Simulation summary

According to DFT (PBEsol), Rb$_{2}$H$_{2}$S (I4/mmm) has a mean atomic volume of 22.6 Å³/atom.
At the SevenNet-0 (machine-learned potential) level, MnP-type PtGe (Pnma) (biaxially strained by -0.75% in the (100) plane) shows a mean atomic volume of 16.8 Å³/atom. When unstrained PtGe (Pnma) is measured, the volume is 16.14 Å³/atom (diffraction).
According to DFT (PBEsol), GaAl2P3 (I-4m2) (at 2 GPa) has a mean atomic volume of 19.9 Å³/atom.
According to rVV10, GaAlS2Se (Cm) (+0.5% biaxial strain in the (100) plane) has a mean atomic volume of 23.5 Å³/atom.
At the r2SCAN+D3(BJ)-ATM level, Rb2NaAgTiSe4 (C222) (at 4 GPa) shows a mean atomic volume of 26.7 Å³/atom.
According to DFT-LDA, ZnCuY$_{2}$As$_{2}$O$_{2}$ (P-4m2) has a mean atomic volume of 15.8 Å³/atom.
At the HSE06 hybrid DFT level, ordered MgS$_{0.25}$Te$_{0.5}$Se$_{0.25}$ (Pm) shows a mean atomic volume of 28.8 Å³/atom.
At the GFN1-xTB (tight binding) level, Zr$_{2}$S (P6$_{3}$/mmc) (+0.75% uniaxial deformation along [0001]) shows a mean atomic volume of 24.9 Å³/atom.
At the r2SCAN meta-GGA level, Al$_{2}$HfSi (I4/mmm) shows a mean atomic volume of 16.2 Å³/atom.
At the HSE06 hybrid DFT level, WPtBaO$_{6}$ (P312) shows a mean atomic volume of 15.3 Å³/atom.
At the PBEsol+D3 level, ordered Sr$_{0.5}$Ba$_{0.5}$F$_{2}$ (R-3m) shows a mean atomic volume of 17.5 Å³/atom.
According to DFT (PBEsol), SnRhNb half-Heusler (+1.5% uniaxial deformation along [111]) has a mean atomic volume of 19.3 Å³/atom. As measured, unstrained SnRhNb (F-43m) has a volume of 19.21 Å³/atom (diffraction).